With rigid-ion Morse (force field), we obtain for tetragonal Sr₂ZrSnO₆ [I4/m, No. 87] (remark: without LO-TO splitting) a highest zone-center phonon frequency of 903 cm-1. Calculations on In3Cu5O4 [P2] with SevenNet-0 (machine-learned potential) (remark: without LO-TO splitting) yield a highest zone-center phonon frequency of 668 cm-1. With Stillinger-Weber (force field), we obtain for tetragonal ordered CdS₀.₄Se₀.₄Te₀.₂ [I4̄m2, No. 119] (remark: without LO-TO splitting) a highest zone-center phonon frequency of 372 cm-1. Calculations on orthorhombic Ti₃Co₂NiSi₃ [Amm2, No. 38] with MACE-MPA-0 (machine-learned potential) (remark: without LO-TO splitting) yield a highest zone-center phonon frequency of 407 cm-1. Calculations on monoclinic NaSc₂AgO₄ [C2/m, No. 12] with MACE-MPA-0+D3(BJ) (machine-learned potential) (remark: without LO-TO splitting) yield a highest zone-center phonon frequency of 515 cm-1. With PET-OMat-S (machine-learned potential), we obtain for VCoSi [F-43m] (remark: without LO-TO splitting) a highest zone-center phonon frequency of 356 cm-1. Calculations on rhombohedral ZnSnBr₆ [R3, No. 146] with PBE+D3(BJ) (remark: without LO-TO splitting) yield a highest zone-center phonon frequency of 216 cm-1. Calculations on monoclinic ordered In₀.₄Ga₀.₆As [C2, No. 5] with GGA-PBEsol (remark: without LO-TO splitting) yield a highest zone-center phonon frequency of 261 cm-1. Experiment gives In0.4Ga0.6As (alloy, F-43m) a highest zone-centre phonon of 260 cm⁻¹ (far-infrared reflectivity). With PET-OMat-S (machine-learned potential), we obtain for monoclinic Fe₅Co₂Ni₃ [P2/m, No. 10] (remark: without LO-TO splitting) a highest zone-center phonon frequency of 289 cm-1. Calculations on monoclinic ordered AlP₀.₂As₀.₆Sb₀.₂ [Cm, No. 8] with GGA-PBEsol (remark: without LO-TO splitting) yield a highest zone-center phonon frequency of 417 cm-1. Calculations on monoclinic ZnSnO₃ (zinc metastannate) [C2/m, No. 12] with GGA-PBEsol (remark: without LO-TO splitting) yield a highest zone-center phonon frequency of 680 cm-1. With PET-OMat-S (machine-learned potential), we obtain for tetragonal HfWTe₈ [P422, No. 89] (remark: without LO-TO splitting) a highest zone-center phonon frequency of 171 cm-1. With EAM (force field), we obtain for tetragonal Fe₄Ni [I4/m, No. 87] (remark: without LO-TO splitting) a highest zone-center phonon frequency of 366 cm-1. With PET-MAD-S 1.6 (machine-learned potential), we obtain for HfTi2N3 [Immm] (remark: without LO-TO splitting) a highest zone-center phonon frequency of 561 cm-1. Calculations on rhombohedral ordered In₀.₈Ga₀.₂P [R3m, No. 160] with SevenNet-0+D3(BJ) (machine-learned potential) (remark: without LO-TO splitting) yield a highest zone-center phonon frequency of 352 cm-1. With PET-OMAD-S (machine-learned potential), we obtain for Ti4NbN5 [Immm] (remark: without LO-TO splitting) a highest zone-center phonon frequency of 601 cm-1.